Simulation summary

- NaBaP (space group F-43m): HSE average volume per atom 32.5 Å³ per atom [measured: NaBaP (P-62m): volume 28.37 Å³/atom (diffraction)]